| Compound | Symmetry | System | Functional | Remark | Electron affinity [eV] | experiment |
|---|---|---|---|---|---|---|
| β-Ge3N4(0001) surface | - | 7.8 Å thick layer | PBE0@PBE | - | 4.67 | - |
| 2H-WS2 | P63/mmc | sheet, 5 layers | r2SCAN+rVV10 | - | 4.14 | WS2 (R3m): electron affinity 3.62 eV (film, 1 layer, inverse photoemission with UPS) |
| CdCl2-type CdBr2 | - | 2D slab, number of layers: 3 | PBE+D3(BJ) | - | 4.21 | - |
| AlBN2 | Cm | (010) surface, 6.7 Å film | DFT (LDA) | - | 3.23 | - |
| PbCl2-type BaCl2(0 0 1) surface | - | 9.4 Å thick layer | LAK | - | 1.29 | - |
| GaAs(1 1 0) surface | - | 4.0 Å thick layer | revTPSS | - | 3.63 | electron affinity 4.07 eV (single crystal, (110) face, photoelectric threshold minus gap) |
| InS | C2/m, No. 12 | 2D slab, number of layers: 3 | DFT (LDA) | - | 4.28 | - |
| Ag2S(0 1 0) surface | Cmcm, No. 63 | 6.9 Å thick layer | HSE06@PBE | - | 3.80 | Ag2S (P21/c): electron affinity 3.66 eV |
| w-BN | P63mc | (11-20) surface, 5.1 Å film | DFT-PBE | - | 2.63 | BN (cubic, F-43m): electron affinity -0.3 eV |
| ThSiO4 | I41/amd | (100) surface, 10.7 Å film | DFT-HSE06 | - | 2.03 | - |
| zinc-blende ZnS(1 1 0) surface | - | 5.7 Å thick layer | DFT-PBEsol | - | 3.70 | electron affinity 3.8 eV ((110) face, photoemission ionisation energy minus band gap) |
| beta-Si3N4(0001) surface | - | 7.3 Å thick layer | DFT-PBE | - | 3.88 | Si3N4 (amorphous): electron affinity 2.1 eV |
| CsRbCl2(10-10) surface | P-3m1, No. 164 | 4.0 Å thick layer | DFT-PBE | - | 1.53 | - |
| HfGeO4(1 0 0) surface | Cmmm, No. 65 | 6.5 Å thick layer | DFT-PBE | - | 6.54 | - |
| SnSi5 | Imm2 | (010) surface, 11.9 Å film, hydrogen-capped | WC | - | 3.61 | - |
| BiSbSe3 | - | sheet | DFT (LDA) | - | 5.05 | - |
| Ge5Si(11-20) surface | P3m1, No. 156 | hydrogen-terminated film, 8.1 Å thick | DFT-PBE | - | 3.49 | - |
| AlHfN2F(11-20) surface | P-6m2, No. 187 | 10.0 Å thick layer | optB88-vdW | - | 4.11 | - |
| ZrSn3S8 | P2/m, No. 10 | 2D slab, number of layers: 2 | HSE06@PBE | - | 5.47 | - |
| YBiTe3 | R3m, No. 160 | 2D slab, number of layers: 2 | DFT-PBE | doubtful | 5.66 | - |
| MoSSe | - | 2D slab | DFT-PBEsol | doubtful | 3.79 | - |
| AlAs(1 1 0) surface | - | 8.1 Å thick layer | DFT-PBEsol | - | 4.26 | AlAs (F-43m): electron affinity 3.5 eV (300 K) |
| SnSiGe2(11-20) surface | R3m, No. 160 | hydrogen-terminated film, 8.4 Å thick | DFT (LDA) | - | 3.86 | - |
| MgHf2O5(0 0 1) surface | Cmcm, No. 63 | 10.5 Å thick layer | PW91 | - | 1.98 | - |
| Sn4TeS3Se4 | P3m1 | sheet, 1 layer | DFT-r2SCAN | - | 5.25 | - |
| CuPt-type InGaAs2(11-20) surface | - | 8.4 Å thick layer | DFT-r2SCAN | - | 3.96 | - |
| α-SnSe | - | 2D slab, layer number N = 1 | rev-vdW-DF2 | doubtful: the k-points may have missed a band edge, or a crossing of bands | 3.50 | SnSe (orthorhombic (GeS-type, Pnma)): electron affinity 4.03 eV ((100) face, photoemission plus optical absorption) |
| R8 Sn(11-20) surface | - | hydrogen-terminated film, 7.0 Å thick | DFT-r2SCAN | - | 3.88 | - |
| Sn2GeSeTe2(11-20) surface | P3m1, No. 156 | 4.3 Å thick layer | DFT-PBEsol | - | 3.92 | - |
| LiAgTa2Te6 | C2/m | (010) surface, 5.5 Å film | DFT-PBE | - | 4.34 | - |
| Al2GaAs3(0 1 0) surface | Imm2, No. 44 | 18.3 Å thick layer | DFT-PBEsol | - | 4.26 | - |
| GaAlN2(11-20) surface | P3m1, No. 156 | 9.4 Å thick layer | DFT-PBEsol | - | 3.55 | - |